Calculated properties

DFT (PBEsol) run on ordered MgTe0.5S0.5 (Cm) finished: atomic volume = 27.4 Å³ per atom
PET-OMat-S (machine-learned potential) run on SrAuCuGe2 (strontium gold copper germanide) (I-4m2), ε_biax = +0.75% in the (001) plane finished: atomic volume = 20.7 Å³ per atom
HSE12 run on LaPtTe (P-6m2) finished: atomic volume = 25.2 Å³ per atom
r2SCAN meta-GGA run on HfZrSi2O8 (I-4), ε_biax = -2.4% in the (001) plane finished: atomic volume = 9.5 Å³ per atom
SOGGA run on SnPAsO6 (P312) finished: atomic volume = 11.6 Å³ per atom
SevenNet-l3i5 (machine-learned potential) run on SrTa2S5O (Cm), under uniaxial strain of +2% in the [001] direction finished: atomic volume = 23.0 Å³ per atom
HSE06 hybrid DFT run on NiAs-type magnesium selenide (P63/mmc) finished: atomic volume = 20.4 Å³ per atom
r2SCAN meta-GGA run on CsKPbF6 (cesium potassium lead fluoride) (P312) finished: atomic volume = 23.7 Å³ per atom
PET-OMAD-S (machine-learned potential) run on LaGe (lanthanum monogermanide) (Pnma) finished: atomic volume = 26.1 Å³ per atom [lab value: LaGe (Cmcm): volume 26.46 Å³/atom (diffraction)]
DFT (PBEsol) run on In4NP3 (P3m1) finished: atomic volume = 22.8 Å³ per atom
DFT (PBEsol) run on ScTa3Ag4 intermetallic (I4mm) finished: atomic volume = 17.5 Å³ per atom
DFT (PBEsol) run on BaHgO2 (barium mercury oxide) (P63/mmc) finished: atomic volume = 23.3 Å³ per atom [lab value: BaHgO2 (P6322): volume 20.59 Å³/atom (diffraction)]
r2SCAN meta-GGA run on Hf2MnRh (P4/mmm), +0.8% uniaxial strain along [110] finished: atomic volume = 16.3 Å³ per atom
rev-vdW-DF2 run on Si2C3 (C2/m) finished: atomic volume = 10.0 Å³ per atom
PET-OMat-S (machine-learned potential) run on Nb6RhGa intermetallic (Pm-3) finished: atomic volume = 17.4 Å³ per atom
r2SCAN+rVV10 run on CoGa2Se4 (cobalt gallium selenide) (I-42m), ε_biax = +1.5% in the (001) plane finished: atomic volume = 23.6 Å³ per atom
DFT-LDA run on V3CuN (Pm-3m) finished: atomic volume = 11.2 Å³ per atom
mBEEF run on Rb5KSOTe (P4mm) finished: atomic volume = 46.2 Å³ per atom
DFT (PBEsol) run on In3GaPSb3 (Amm2) finished: atomic volume = 30.7 Å³ per atom
r2SCAN meta-GGA run on ScMnFe4 intermetallic (F-43m) finished: atomic volume = 14.0 Å³ per atom
DFT (PBEsol) run on BaSnF4 (barium tin tetrafluoride) (P4/mmm) finished: atomic volume = 17.7 Å³ per atom
HSE06 hybrid DFT run on CaCu4Sb2 (calcium copper antimonide) (R-3m) finished: atomic volume = 18.8 Å³ per atom
r2SCAN+rVV10 run on NbMoSeTe3 (P3m1) finished: atomic volume = 25.4 Å³ per atom
vdW-DF3-opt1 run on HfSe (hafnium selenide) (I41md) finished: atomic volume = 19.2 Å³ per atom